Calculated properties

compound  space group  method  remark  result  lab value
tetragonal Bi1 Ga2 Se4  P4/nnc  hybrid DFT (HSE06)  -  calculated direct gap Eg^dir 2.86 eV  -
tetragonal Al1 Na1 S2  I-42d  DFT (r2SCAN)  -  calculated direct gap Eg^dir 4.36 eV  -
SrBi2O6  P-31m  hybrid DFT (HSE06)  -  calculated direct gap Eg^dir 2.69 eV  -
KClF  I4/mmm  hybrid DFT (HSE06)  -  calculated direct gap Eg^dir 4.63 eV; ρ_calc 2.26 g/cm³; energy above the convex hull of competing phases -2 meV atom⁻¹  -
pyrochlore indium digermanate  -  hybrid DFT (HSE06)  -  calculated direct gap Eg^dir 3.18 eV; ρ_calc 7.05 g/cm³; energy above the convex hull of competing phases 30 meV atom⁻¹  In2Ge2O7 (C2/m): band gap 4.43 eV
rhombohedral Al1 Bi1 Te1  R-3m  HSE06+D3  -  calculated direct gap Eg^dir 0.55 eV; ρ_calc 6.38 g/cm³  -
rhombohedral Cu2 Li1 Na1 Te2  R3m  hybrid DFT (HSE06)  -  calculated direct gap Eg^dir 1.65 eV; ρ_calc 5.25 g/cm³  -
monoclinic Au1 H3 K2  C2/c  hybrid DFT (HSE06)  -  calculated direct gap Eg^dir 1.83 eV  -
hexagonal Br1 Rh1 Se1  P6₃mc  hybrid DFT (HSE06)  -  calculated direct gap Eg^dir 2.14 eV  -
monoclinic Cl1 Nb1 Se1  C2/m  hybrid DFT (HSE06)  -  calculated direct gap Eg^dir 0.10 eV  -
α-terbium metaborate  -  r2SCAN+rVV10  4f levels left out  calculated direct gap Eg^dir 6.56 eV  -
NH4ICl2  P-421m  hybrid DFT (HSE06)  -  calculated direct gap Eg^dir 3.31 eV  -
rock-salt RbH  Fm-3m  hybrid DFT (HSE06)  -  calculated direct gap Eg^dir 3.91 eV; ρ_calc 2.63 g/cm³; energy above the convex hull of competing phases -75 meV atom⁻¹  band gap 4.91 eV (powder, optical transmission), density 2.6 g/cm³ (cubic, 298 K)
tetragonal I1 S2 Tl5  I4/mcm  hybrid DFT (HSE06)  -  calculated direct gap Eg^dir 1.13 eV  -
P4S  Amm2  HSE06+D3  -  calculated direct gap Eg^dir 2.06 eV; ρ_calc 2.53 g/cm³; energy above the convex hull of competing phases 19 meV atom⁻¹  -
tetragonal Ba1 F1 K1 N6  I4/mcm  hybrid DFT (HSE06)  -  calculated direct gap Eg^dir 4.29 eV  -
rhombohedral Br3 Cl3 Cu1 Nb1  R3  hybrid DFT (HSE06)  -  calculated direct gap Eg^dir 1.55 eV  -
rhombohedral H6 Li1 Na2 Sc1  R3  hybrid DFT (HSE06)  -  calculated direct gap Eg^dir 4.16 eV  -
RbCl  Pm-3m  hybrid DFT (HSE06)  -  calculated direct gap Eg^dir 6.59 eV  RbCl (NaCl type, Fm-3m): band gap 8.2 eV
distorted infinite-layer CaFeO₂  -  hybrid DFT (HSE06)  -  calculated direct gap Eg^dir 2.48 eV  -
tetragonal Cs1 H1 Na2 Se2  I4mm  hybrid DFT (HSE06)  -  calculated direct gap Eg^dir 3.18 eV  -
Ag2S  Cmcm  DFT (r2SCAN)  -  calculated direct gap Eg^dir 1.58 eV  Ag2S (low-temperature monoclinic, P21/c): band gap 1.0 eV (298 K)
MgB2C2  Pnnm  hybrid DFT (HSE06)  -  calculated direct gap Eg^dir 2.62 eV  -
RbSrI3  Pnma  hybrid DFT (HSE06)  -  calculated direct gap Eg^dir 5.01 eV  -
anosovite-type tritantalum pentanitride  -  hybrid DFT (HSE06)  -  calculated direct gap Eg^dir 2.48 eV  -
cubic Ba1 Pb3 S4  Pm-3m  hybrid DFT (HSE06)  -  calculated direct gap Eg^dir 1.08 eV  -
TiPN3  Amm2  hybrid DFT (HSE06)  -  calculated direct gap Eg^dir 1.74 eV  -
orthorhombic Cd1 K1 Sb1  Pnma  HSE06+D3  -  calculated direct gap Eg^dir 0.92 eV; ρ_calc 5.35 g/cm³  -
tetragonal As1 Cs1 Mg1  P4/nmm  r2SCAN+rVV10  -  calculated direct gap Eg^dir 1.51 eV  -
orthorhombic Cl1 S1 Sc1  Pmmn  hybrid DFT (HSE06)  -  calculated direct gap Eg^dir 3.08 eV  -
hexagonal As4 B2 O9  P6₃  hybrid DFT (HSE06)  -  calculated direct gap Eg^dir 4.77 eV  -
cubic KBr (potassium bromide)  Pm-3m  hybrid DFT (HSE06)  -  calculated direct gap Eg^dir 5.63 eV  KBr (Fm-3m): band gap 7.4 eV